{"compound": "garnet-type Ga3Lu2La3O12", "method": "r2SCAN meta-GGA", "atomic volume [A^3/atom]": 13.9}
{"compound": "orthorhombic Sr3P4", "space_group": "Fdd2, no. 43", "measured": "volume = 25.90 Å³/atom (diffraction)", "method": "r2SCAN+rVV10", "atomic volume [A^3/atom]": 25.7}
{"compound": "orthorhombic ordered ZnTe0.8S0.2", "space_group": "Imm2, no. 44", "method": "r2SCAN meta-GGA", "atomic volume [A^3/atom]": 26.6}
{"compound": "La3Sb2Te", "space_group": "Immm", "method": "r2SCAN+rVV10", "atomic volume [A^3/atom]": 34.4}
{"compound": "CaPtIn2", "space_group": "Cmcm", "method": "optB86b-vdW", "atomic volume [A^3/atom]": 22.5}
{"compound": "orthorhombic TaCu3Te2Se2", "space_group": "Cmm2, no. 35", "method": "HSE06 hybrid DFT", "atomic volume [A^3/atom]": 25.6}
{"compound": "tetragonal Zn2SiS4", "space_group": "I-4, no. 82", "method": "r2SCANh", "atomic volume [A^3/atom]": 20.0}
{"compound": "triclinic W5Li7O16", "space_group": "P1, no. 1", "method": "r2SCAN+U", "atomic volume [A^3/atom]": 10.5}
{"compound": "In3Te2", "space_group": "R-3m", "method": "r2SCAN+rVV10", "atomic volume [A^3/atom]": 34.1}
{"compound": "InAl2P3", "space_group": "Cc", "method": "r2SCAN+rVV10", "atomic volume [A^3/atom]": 21.9}
{"compound": "cubic Ni4MgNd", "space_group": "F-43m, no. 216", "method": "r2SCAN meta-GGA", "atomic volume [A^3/atom]": 14.4}
{"compound": "Cu2GeTeSe2", "space_group": "Cmc21", "method": "r2SCAN+rVV10", "atomic volume [A^3/atom]": 22.8}
{"compound": "LiSc4GeTe4", "space_group": "I4/m", "method": "r2SCAN+rVV10", "atomic volume [A^3/atom]": 24.6}
{"compound": "tetragonal Ag2Mg3", "space_group": "I4/mmm, no. 139", "method": "r2SCAN+rVV10", "atomic volume [A^3/atom]": 18.6}
{"compound": "double perovskite Ti2MnCaO6", "space_group": "P4_2mc, no. 105", "method": "r2SCAN+U", "atomic volume [A^3/atom]": 10.8}
{"compound": "LaCO", "space_group": "C2/m", "method": "r2SCAN+rVV10", "atomic volume [A^3/atom]": 17.1}
{"compound": "hexagonal Al6Zn3Ca2", "space_group": "P-62m, no. 189", "method": "r2SCAN meta-GGA", "atomic volume [A^3/atom]": 19.6}
{"compound": "delta-SnAu", "space_group": "P6_3/mmc, no. 194", "measured": "volume = 22.35 Å³/atom (diffraction)", "method": "r2SCAN meta-GGA", "atomic volume [A^3/atom]": 23.0}
{"compound": "orthorhombic InAuSr", "space_group": "Pnma, no. 62", "method": "r2SCAN+rVV10", "atomic volume [A^3/atom]": 25.8}
{"compound": "VO(PO4)", "space_group": "P4/n", "measured": "VO(PO4) (Pnma): volume = 11.87 Å³/atom (diffraction)", "method": "r2SCAN meta-GGA", "atomic volume [A^3/atom]": 11.4}
{"compound": "cubic Ru3TiC", "space_group": "Pm-3m, no. 221", "method": "r2SCAN meta-GGA", "atomic volume [A^3/atom]": 12.8}
{"compound": "tetragonal ZrCeSb", "space_group": "I4/mmm, no. 139", "method": "r2SCAN meta-GGA", "atomic volume [A^3/atom]": 27.6}
{"compound": "galenobismutite (Bi2PbS4)", "measured": "volume = 25.19 Å³/atom (diffraction)", "method": "r2SCAN meta-GGA", "atomic volume [A^3/atom]": 26.1}
{"compound": "orthorhombic CoCa2O3", "space_group": "Immm, no. 71", "measured": "CoCa2O3 (Cm): volume = 19.71 Å³/atom (diffraction)", "method": "r2SCAN+rVV10", "atomic volume [A^3/atom]": 12.1}
{"compound": "tetragonal SnZnRb2Te4", "space_group": "I-42m, no. 121", "method": "r2SCAN+rVV10", "atomic volume [A^3/atom]": 34.6}
{"compound": "tetragonal Dy2CaS4", "space_group": "I-42d, no. 122", "method": "HSE06 hybrid DFT", "atomic volume [A^3/atom]": 20.8}
{"compound": "rhombohedral NiBa3O4", "space_group": "R3c, no. 161", "method": "r2SCAN meta-GGA", "atomic volume [A^3/atom]": 18.5}
{"compound": "cubic PtSi", "space_group": "P2_13, no. 198", "measured": "PtSi (Pnma): volume = 14.95 Å³/atom (diffraction)", "method": "r2SCAN meta-GGA", "atomic volume [A^3/atom]": 15.0}
{"compound": "triclinic HgC4F6", "space_group": "P-1, no. 2", "measured": "volume = 13.73 Å³/atom (110 K, diffraction)", "method": "rev-vdW-DF2", "atomic volume [A^3/atom]": 14.6}
{"compound": "monoclinic Al2Te2Se", "space_group": "Cc, no. 9", "method": "r2SCAN+rVV10", "atomic volume [A^3/atom]": 29.9}
{"compound": "tetragonal Al3AgAs2Te2", "space_group": "P-4m2, no. 115", "method": "r2SCAN meta-GGA", "atomic volume [A^3/atom]": 26.6}
{"compound": "Gd6RuBi2", "space_group": "P-62m", "method": "r2SCAN meta-GGA", "atomic volume [A^3/atom]": 28.6}